{"compound": "ordered Ga1.5Al0.5NP", "space_group": "P3m1, #156", "system": "[11-20] axis strained uniaxially by +1.5%", "method": "DFT (PBEsol)", "mean transverse normal strain [%]": -0.417}
{"compound": "Hf3CP2", "space_group": "Immm, #71", "method": "optB86b-vdW", "D(E) averaged from about 0.2 eV below to about 0.2 eV above EF [states/eV per atom]": 0.352}
{"compound": "TiSe2", "space_group": "Pbca", "method": "DFT (PBEsol)", "V/N [Å³/atom]": 19.4, "measured": "TiSe2 (P-3m1): volume = 21.60 Å³/atom (diffraction)"}
{"compound": "ordered ZrTiGe0.5Si0.5", "space_group": "P4mm, #99", "method": "DFT (PBEsol)", "ΔEf [eV atom⁻¹]": -0.83}
{"compound": "indium tin telluride In2SnTe5", "space_group": "P1, #1", "method": "DFT (PBEsol)", "remark": "doubtful: the gap is so narrow that the bands may be inverted", "reciprocal of the direction-averaged inverse hole effective mass [m_e]": 0.263}
{"compound": "francium sodium gallium fluoride Fr2NaGaF6", "space_group": "Fm-3m, #225", "system": "in the Fr2NaInF6 lattice", "method": "PET-MAD-S 1.6 (machine-learned potential)", "lowest zone-center optical phonon frequency (negative if imaginary) [1/cm]": -46.59}
{"compound": "LaBiGa2O6", "space_group": "Imm2", "method": "DFT (r2SCAN)", "remark": "doubtful: two programs disagree under PBEsol", "reciprocal of the direction-averaged inverse hole effective mass [m_e]": 2.721}
{"compound": "Ga2AlNSb2", "space_group": "I-4m2", "method": "DFT (r2SCAN)", "lowest zone-center optical phonon frequency (negative if imaginary) [1/cm]": -231.0}
{"compound": "ordered Ga0.75Al0.25P", "space_group": "R3m, #160", "system": "-2.4% axial strain along [0001] at fixed cross-section", "method": "OFR2", "calculated min. direct gap [eV]": 1.652}
{"compound": "intermetallic Hf2Nb5", "space_group": "R-3m, #166", "method": "hybrid DFT (HSE06)", "ΔEf [eV atom⁻¹]": 0.12}
{"compound": "intermetallic AgAl5", "space_group": "P4/mmm, #123", "method": "optB88-vdW", "V/N [Å³/atom]": 16.8}
{"compound": "ordered PbSi1.5Ge0.5C2", "space_group": "I-4m2, #119", "system": "in the Sn2Si3C4Ge lattice", "method": "DFT (r2SCAN)", "nearest-neighbor distance averaged over all atoms [angstrom]": 2.025, "mean Pb-site bond distance (CN = 4) [angstrom]": 2.228}
{"compound": "CuGePTe", "space_group": "R3m, #160", "method": "WC", "V/N [Å³/atom]": 23.3}
{"compound": "infinite-layer LaNiO2", "system": "(001)-plane biaxial strain: -2.4%", "method": "HSEsol", "remark": "doubtful", "lowest zone-center optical phonon frequency (negative if imaginary) [1/cm]": -138.9}
{"compound": "intermetallic Ti2Ru", "space_group": "P4/mmm, #123", "method": "DFT (PBEsol)", "phonon-limited basal-plane resistivity at 300 K [μΩ·cm]": 34.09, "phonon-limited electrical resistivity ρc at 300 K [μΩ·cm]": 65.56, "electron-phonon coupling strength λ": 0.760, "300 K electron mean free path [nm]": 3.502}
{"compound": "Mn4CP", "space_group": "I422, #97", "method": "DFT (PBEsol)", "polycrystalline shear wave velocity [km/s]": 3.349, "elastic-constant Debye temperature TD [K]": 532.6}